Computed values

Q: What does PET-OMat-S (machine-learned potential) give for YScAu4 (C2/m, No. 12)?
A: The mean atomic volume is 20 Å³ per atom.

Q: What does r2SCAN meta-GGA give for CrGa (P213, No. 198) (remark: not the ground state; doubtful)?
A: The mean atomic volume is 13 Å³ per atom.
Experimentally, CrGa (R-3m) has a volume of 13.78 Å³/atom (diffraction).

Q: What does PET-OMat-S (machine-learned potential) give for Pt3Zn (Cmmm)?
A: The mean atomic volume is 15 Å³ per atom.
Measurements on Pt3Zn (Pm-3m) find a volume of 14.75 Å³/atom (diffraction).

Task: estimate the PET-OMat-S (machine-learned potential) result for Zr5Ni3 (P4/mmm, No. 123).
Answer: mean atomic volume 18 Å³ per atom

Q: What does DFT-LDA give for Nb2Ta2GeSi (P4mm, No. 99)?
A: The mean atomic volume is 16 Å³ per atom.

Task: estimate the r²SCAN+D3(BJ) result for BaSrMgMoO6 (F-43m, No. 216).
Answer: mean atomic volume 13 Å³ per atom

Task: estimate the AM05 result for Sc2Ni4BCSi2 (Amm2, No. 38).
Answer: mean atomic volume 11 Å³ per atom

Q: What does SCAN give for beta-Sn (I41/amd) (+1% uniaxial strain along [001])?
A: The mean atomic volume is 28 Å³ per atom.
Measurements on unstrained Sn (I41/amd) find a volume of 27.06 Å³/atom (298 K, diffraction).

Q: What does r2SCAN meta-GGA give for In4Ga3P3As4 (R3m, No. 160)?
A: The mean atomic volume is 25 Å³ per atom.

Q: What does SevenNet-0 (machine-learned potential) give for NbIr2Cu (P4/mmm, No. 123)?
A: The mean atomic volume is 15 Å³ per atom.

Q: What does r2SCAN meta-GGA give for Ti2Ru3Al (P4/mmm, No. 123) (biaxially strained by +3.6% in the (001) plane)?
A: The mean atomic volume is 15 Å³ per atom.

Task: estimate the GGA-PBEsol result for InGa2AlAs4 (I-42m).
Answer: mean atomic volume 24 Å³ per atom

Task: estimate the optPBE-vdW result for Zn2GaPN4 (I-4) (+2% biaxial strain in the (001) plane).
Answer: mean atomic volume 11 Å³ per atom

Task: estimate the GGA-PBEsol result for HfSiC2 (Pmn21, No. 31).
Answer: mean atomic volume 11 Å³ per atom

Task: estimate the r2SCAN meta-GGA result for Cs2NaRhF6 (Fm-3m).
Answer: mean atomic volume 17 Å³ per atom

Q: What does HSE06 hybrid DFT give for ZrTiNbAu (Cmm2)?
A: The mean atomic volume is 18 Å³ per atom.